{"formula": "monoclinic Ga2Cu2S3Te", "sg": "C2", "xc": "r²SCAN", "average volume per atom [Å³ per atom]": 21}
{"formula": "monoclinic GeTl2S4", "sg": "C2/m", "xc": "PBEsol", "average volume per atom [Å³ per atom]": 22}
{"formula": "orthorhombic Ni3CuAg6Ru6", "sg": "Fmm2", "xc": "r²SCAN+rVV10", "average volume per atom [Å³ per atom]": 14}
{"formula": "monoclinic Zn4SSe3", "sg": "Pc", "xc": "r²SCAN", "average volume per atom [Å³ per atom]": 22}
{"formula": "tetragonal AgCu2Pd", "sg": "P4/mmm", "xc": "EAM (force field)", "average volume per atom [Å³ per atom]": 14}
{"formula": "cubic Cu6Ti2B", "sg": "Fm-3m", "xc": "BEEF-vdW", "average volume per atom [Å³ per atom]": 13}
{"formula": "CrB-type NbB", "sg": "Cmcm", "case": "+2.25% biaxial strain in the (001) plane", "xc": "rSCAN", "average volume per atom [Å³ per atom]": 12, "expt.": "unstrained NbB (Cmcm): volume = 11.39 Å³/atom (diffraction)"}
{"formula": "cubic SnCoAu2", "sg": "F-43m", "xc": "SevenNet-0 (machine-learned potential)", "average volume per atom [Å³ per atom]": 18}
{"formula": "tetragonal Co6WTa", "sg": "I4mm", "xc": "SevenNet-0 (machine-learned potential)", "average volume per atom [Å³ per atom]": 12}
{"formula": "tetragonal magnesium hexafluorostannate (MgSnF6)", "sg": "P4/mmm", "case": "P4/mmm ordering, 33% unlike pairs", "xc": "PET-MAD-S 1.6 (machine-learned potential)", "average volume per atom [Å³ per atom]": 16}
{"formula": "tetragonal Al3PtRu2", "sg": "P4/mmm", "xc": "SevenNet-l3i5 (machine-learned potential)", "average volume per atom [Å³ per atom]": 14}
{"formula": "tetragonal Al2MgSe4", "sg": "P-42m", "case": "P222-ordered", "xc": "HSE06", "average volume per atom [Å³ per atom]": 25}
{"formula": "tetragonal CuV2Ti", "sg": "P4mm", "xc": "r²SCAN", "average volume per atom [Å³ per atom]": 14}
{"formula": "orthorhombic C2H4S2", "sg": "Pna2_1", "case": "at a pressure of 4.5 GPa", "xc": "vdW-DF", "average volume per atom [Å³ per atom]": 12}
{"formula": "Zn3SiS2F6", "sg": "P-3m1", "xc": "rev-vdW-DF2", "average volume per atom [Å³ per atom]": 16}
{"formula": "rhombohedral KHI2", "sg": "R-3m", "xc": "PBEsol", "average volume per atom [Å³ per atom]": 45}
{"formula": "trigonal BiIn4", "sg": "P-3m1", "xc": "PET-OMAD-S (machine-learned potential)", "average volume per atom [Å³ per atom]": 27}
{"formula": "trigonal WV2N3", "sg": "P3", "case": "+2% isotropic strain within the (0001) plane", "xc": "CHGNet 0.3.0 (machine-learned potential)", "average volume per atom [Å³ per atom]": 10}
{"formula": "monoclinic C10H8N6", "sg": "P2_1", "case": "at a pressure of 1.5 GPa", "xc": "HSE06+D3", "average volume per atom [Å³ per atom]": 10, "expt.": "C10H8N6 (P21) at ambient pressure: volume = 10.59 Å³/atom (172 K, diffraction)"}
{"formula": "orthorhombic tritungsten carbide (W3C)", "sg": "Pnma", "xc": "HISS", "average volume per atom [Å³ per atom]": 13}
{"formula": "triclinic C3H6Cl6Si3", "sg": "P-1", "xc": "PET-OMat-S+D3(BJ) (machine-learned potential)", "average volume per atom [Å³ per atom]": 17, "expt.": "volume = 17.37 Å³/atom (293 K, diffraction)"}
{"formula": "trigonal HgCd5S5Te", "sg": "P3m1", "case": "at a pressure of 8 GPa", "xc": "SevenNet-0+D3(BJ) (machine-learned potential)", "average volume per atom [Å³ per atom]": 24}
{"formula": "tetragonal PbAg2SiO4", "sg": "I-4", "case": "at a pressure of 12 GPa", "xc": "HSE06", "average volume per atom [Å³ per atom]": 13}
{"formula": "orthorhombic InBiCa2S5", "sg": "Cmc2_1", "case": "at a pressure of 6 GPa", "xc": "CHGNet 0.3.0 (machine-learned potential)", "average volume per atom [Å³ per atom]": 21}
{"formula": "rhombohedral Al3RhHg2", "sg": "R-3m", "case": "at a pressure of 10 GPa", "xc": "BLYP", "average volume per atom [Å³ per atom]": 17}
{"formula": "rhombohedral caesium hexafluorouranate(V) (CsUF6)", "sg": "R-3", "xc": "PBEsol+U", "average volume per atom [Å³ per atom]": 20, "expt.": "volume = 19.58 Å³/atom (diffraction)"}
{"formula": "tetragonal Pd6RhV", "sg": "P4/mmm", "xc": "PBEsol", "average volume per atom [Å³ per atom]": 14}
{"formula": "Ni5GeSi", "sg": "P4/mmm", "case": "+1% biaxial strain in the (110) plane", "xc": "PBEsol", "average volume per atom [Å³ per atom]": 12}
{"formula": "BaPb", "sg": "P-1", "xc": "HSE06", "average volume per atom [Å³ per atom]": 38}
{"formula": "rhombohedral AlB4Sb3As2", "sg": "R3m", "xc": "SCAN", "average volume per atom [Å³ per atom]": 18}
{"formula": "Ag2Li2TiS4", "sg": "I-42m", "case": "+1% uniaxial strain along [001]", "xc": "r²SCAN", "average volume per atom [Å³ per atom]": 21}
{"formula": "HfZr3Si2C6", "sg": "P3m1", "xc": "PET-MAD-S 1.6 (machine-learned potential)", "average volume per atom [Å³ per atom]": 14}